When W2N [I41/amd] is calculated with DFT (PBEsol), the formation energy from the elements is -0.2 eV/atom. As measured, W2N (face-centred cubic, Fm-3m) has a formation enthalpy of -17.2 kcal/mol.

We ran DFT (PBEsol) on Al₃YO₆ [R3] (remark: doubtful) and found that its orientationally averaged effective hole mass (harmonic average) is 1.039 mₑ.

We ran DFT (PBE) on β-TaNO and found that its volume per atom is 11 Å3/atom. In the lab, it shows a volume of 10.76 Å³/atom (diffraction).

We ran DFT-LDA on lonsdaleite Si and found that its volume per atom is 20 Å3/atom. In the lab, Si (Fd-3m) shows a volume of 20.02 Å³/atom (300 K, diffraction).

We ran r2SCAN+D3(BJ) on Sn₂InAg [P3̄m1] (remark: doubtful: it includes the strain energy of another functional's geometry) and found that its formation energy from the elements is 0.1 eV/atom.

When Sr2MnVO6 [P4/mmm] (on the lattice of Ca2MnVO6) is calculated with DFT (PBEsol), the average DOS within approximately ±0.2 eV of the Fermi level is 0.199 states/eV per atom, the spin polarization near E_F is -24.68 % and the maximum site-projected spin moment is 2.683 Bohr magnetons.

We ran HSE06@PBE on a 2D sheet of Ga₂In₂Se₃Te (+3% in-plane biaxial strain) and found that its calculated lowest direct band-gap energy E_dir is 1.782 eV.

We ran MACE-MPA-0 (machine-learned potential) on AsSe [Fm3̄m] (at the lattice parameters of AsTe) and found that its polycrystalline longitudinal elastic wave velocity v_l is 3.468 km s⁻¹, its v_t (polycrystal) is 2.113 km s⁻¹ and its elastic-constant Debye temperature T_D is 235.0 K.

We ran HSE06@PBE on AlLuO₃ [P6₃/mmc] and found that its calculated lowest direct band-gap energy E_dir is 5.857 eV.

We ran DFT (PBEsol) on P₂S₅ [Fdd2] (remark: doubtful) and found that its orientationally averaged effective hole mass (harmonic average) is 1.325 mₑ.

When In₂SrAs₂ [P6₃/mmc] (uniaxially strained by -1.2% along [112̄0]) is calculated with SCAN, the calculated bandgap energy is 0.0 eV.

When spinel TiCrCuS₄ [Imma] ((100) biaxial strain, ε_∥ = +1%, ε_⊥ = 0) is calculated with DFT-LDA, the net magnetization is 0.4 Bohr magnetons per atom.